Simulation summary

rhombohedral ordered AlP0.75As0.25 [R-3m, no. 166] was studied in HSE12s (remark: without LO-TO splitting), where its ω_max(Γ) equals 390 cm⁻¹.
Within DFT (PBEsol), tetragonal Ag2CuAuSb2 [P-4m2, no. 115] is found to have a cell volume per atom of 19.4 Å³ per atom.
orthorhombic cobalt monoboride (CoB) [Pnma, no. 62] was studied in PET-OMat-S (machine-learned potential), where its cell volume per atom equals 7.8 Å³ per atom. Experimentally, CoB (Pnma) has a volume of 7.86 Å³/atom (diffraction).
Within PBEsol+SOC, tetragonal LuMgTi4Co6 [I4/mmm, no. 139] is found to have a magnetic moment per atom of 0.23 μB per atom.
orthorhombic K2Na2MgZn3P4 [Fmm2, no. 42] was studied in r2SCAN+D4, where its computed band-gap energy equals 1.32 eV.
Within PET-OMAD-S+D3(BJ) (machine-learned potential), orthorhombic Al2SSe2 [Imm2, no. 44] is found to have a cell volume per atom of 22.3 Å³ per atom.
rhombohedral Ti3S [R-3c, no. 167] was studied in HSE12s+SOC, where its computed band-gap energy equals 0.00 eV. When Ti3S (phase not stated) is measured, the band gap is 0 eV (metallic, no gap).
tetragonal ScTiO [P4/nmm, no. 129] was studied in OFR2, where its density of states within about 0.2 eV of the Fermi energy equals 0.729 states/eV per atom.